Calculated properties

According to PBE, Ta2CuAl in #47 has an average volume per atom of 16.0 Å³/atom. According to LAK, ScAlN2 in P4/mmm has an average volume per atom of 10.2 Å³/atom. According to PBE+D3, InGa5Se4S2 in #8 (ε_biax = +1.2% in the (100) plane) has an average electron effective mass of 0.13 m₀. At the PET-MAD-S 1.6 (machine-learned potential) level, InAl3As4 in #6 (external pressure of 0.5 GPa) shows an average volume per atom of 24.0 Å³/atom. According to HSE06, a two-dimensional structure of Bi2ScSbSe2Te4 (+1.5% in-plane biaxial strain) has a theoretical Eg^dir of 1.615 eV. At the r²SCAN level, a two-dimensional structure of VSnS4 shows a total magnetic moment per atom of 0.16 μ_B/atom. At the PBEsol level, InGaPBi in Cm shows an average nearest-neighbor distance at the 4-coordinate Bi site of 2.791 angstrom. In the lab, Tl3AsSe3 (R3m) shows a volume of 28.50 Å³/atom (diffraction). At the PET-OMat-S (machine-learned potential) level, Tl3AsSe3 in #160 shows an average volume per atom of 31.4 Å³/atom. At the PBE level, HfSiC2 in #160 shows an average electron effective mass of 0.63 m₀. In the lab, ZnSe (P63mc) shows a band gap of 2.8 eV (wurtzite). At the GW (G₀W₀@PBE) level, wurtzite ZnSe shows a theoretical bandgap of 2.42 eV. At the PBE level, PbCaTi2O6 in P4/mmm shows a theoretical bandgap of 1.90 eV. At the PBE level, SnSi5C4Ge2 in #156 (+1.2% uniaxial deformation along [1-100]) shows a mean transverse strain ε_trans of -0.256 %. At the SevenNet-0+D3(BJ) (machine-learned potential) level, InS in #194 shows an elastic constant C44 of 8.28 GPa and a Hill-averaged Poisson ratio of 0.314. At the PBEsol level, InAs in P63mc (on the lattice of InSb) shows a lowest q = 0 optical phonon frequency ν_opt (minus sign if imaginary) of 47.33 cm-1. According to PBEsol, Ba2LiScO4 in P4/mmm (-1% biaxial strain in the (001) plane) has a mh* (harmonic average over directions) of 0.906 m₀, a strain energy per atom of 2.500 meV/atom and an average in-plane stress (σxx + σyy)/2 (tensile > 0) of -2.220 GPa. According to r²SCAN, FeCoNi2 in #47 has a total magnetic moment per atom of 1.51 μ_B/atom. In the lab, GeO2 (P42/mnm) shows a volume of 9.23 Å³/atom (diffraction). According to PBEsol, beta-quartz GeO2 has an average volume per atom of 16.4 Å³/atom. At the PBEsol level, Sn8STe7 in Pmmm (on the lattice of Pb8STe7) shows an average nearest-neighbor distance of 3.137 angstrom and an average nearest-neighbor distance at the 6-coordinate Sn site of 3.191 angstrom. At the r²SCAN level, LiCoF4 in #14 (-2% uniaxial deformation along [100]) (remark: not the ground state; without LO-TO splitting) shows a maximum zone-center phonon frequency (no LO-TO splitting) of 598 cm-1. According to PBEsol, Mo3ReS4Se4 in #187 has a N(E) within ~0.4 eV of EF of 0.266 states/eV per atom and a largest single-site spin moment (m_max) of 0.085 μ_B. At the PET-OMat-S (machine-learned potential) level, InGaNAs in R3m shows an elastic constant C11 of 45.90 GPa, an elastic constant C12 of 153.5 GPa, an elastic constant C13 of 78.84 GPa, an elastic constant C33 of 115.4 GPa and an elastic constant C44 of 42.83 GPa. According to PBEsol, InAlAsBi in #25 has an average volume per atom of 29.8 Å³/atom. According to PBE+D3(BJ), AlB5N6 in #187 (external pressure of 1 GPa) has an average volume per atom of 9.6 Å³/atom. At the PET-OMAD-S (machine-learned potential) level, TaNbW2Mo2 in #38 (+2% uniaxial deformation along [010]) shows an average volume per atom of 16.2 Å³/atom. According to PET-OMat-S (machine-learned potential), LiAuPbAl in #216 has an elastic constant C11 of 27.92 GPa, an elastic constant C12 of 50.06 GPa and an elastic constant C44 of -15.86 GPa. At the PBEsol level, CaFeSi2O6 in C2/c (spins alternating (001) planes) shows a largest single-site spin moment (m_max) of 3.330 μ_B. At the PBEsol+D3(BJ) level, LaBi2O4Cl in #123 (shear strain of +2.25% between the [110] and [001] directions) shows a lowest q = 0 optical phonon frequency ν_opt (minus sign if imaginary) of 54.97 cm-1. According to PBEsol, a two-dimensional structure of W2MoS6 (uniaxial strain of +0.8% in the sheet plane, transverse to the shortest primitive vector) has an in-plane transverse strain of -0.167 %. As measured, BaMnO3 (P63/mmc) at ambient pressure has an ordered moment of 1.31 μB (for Mn, 1.7 K, neutron powder diffraction). At the PBEsol level, 2H-BaMnO3 in #194 (external pressure of 4.5 GPa) (remark: not the ground state) shows a largest single-site spin moment (m_max) of 2.644 μ_B. According to PBE, Ti8Si5Ge3 in #8 has a lattice parameter a of 9.964 angstrom, a lattice constant b of 7.828 angstrom, a unit-cell parameter c of 6.667 angstrom, a mass per unit volume of 4.963 g/cc, an average nearest-neighbor distance of 2.536 angstrom and a cell angle beta (conventional cell) of 107.5 °. According to PBE, a two-dimensional structure of Bi2InSbTe6 (+2% in-plane biaxial strain) (remark: doubtful) has a VBM depth below vacuum of 5.25 eV. According to r²SCAN, dhcp Cu (remark: doubtful: it includes the strain energy of another functional's geometry) has an energy relative to the face-centred cubic (fcc) structure of 3.63 meV/atom.